Calculated properties

crystal, space group, case, expt., theory, volume [Å^3/atom]
Hf₂Ta₂CN₃, #47, -, -, AM05, 11
KBiTi₂O₆, #99, -, -, r2SCAN, 13
Sr₂SnPbSi, #6, under biaxial strain of -1.2% in the (010) plane, -, r2SCAN+SOC, 31
L12 Pt₃Sn, #221, -, volume = 16.00 Å³/atom (diffraction), r2SCAN, 16